DFT results

K5Sr2Bi3 [I4/mmm] was studied in PET-OMat-S (machine-learned potential), where its E$_f$ equals -0.5 eV per atom.

In experiments on SrHfO3 (Pm-3m), the band gap is 6.1 eV (cubic perovskite). Within HSE06, cubic perovskite SrHfO$_3$ is found to have a theoretical band gap of 5.2 eV.

Within AM05, the barium zirconium titanium oxide Ba$_2$ZrTiO$_6$ [Fm$\bar{3}$m] (initial structure: R3m) is found to have a volume of 14 A^3/atom.

Within LDA, ZrTe2 [P-3m1] (+0.5% biaxial strain in the (0001) plane) is found to have a volume of 29 A^3/atom.

When NiSb (NiAs type, P63/mmc) is measured, the formation enthalpy is -66.2 kJ/mol (298 K). Within r²SCAN, the nickel antimonide NiSb [F$\bar{4}$3m] (remark: doubtful: it includes the strain energy of another functional's geometry) is found to have an E$_f$ of 0.2 eV per atom.

Measurements on PtS2 (P-3m1) find a volume of 18.26 Å³/atom (diffraction). Within PBE+D3(BJ), the platinum sulfide PtS$_2$ [P$\bar{3}$m1] is found to have a volume of 17 A^3/atom.

Within PBEsol, the Ir-Cu compound IrCu$_5$ [C2/m] (at the lattice parameters of NiCu$_5$) is found to have a N(E) within ~0.2 eV of E$_F$ of 0.535 states/eV per atom.

Experimentally, Sr3PbO (Pm-3m) has a volume of 27.32 Å³/atom (diffraction). antiperovskite Sr$_3$PbO was studied in PBE, where its volume equals 29 A^3/atom.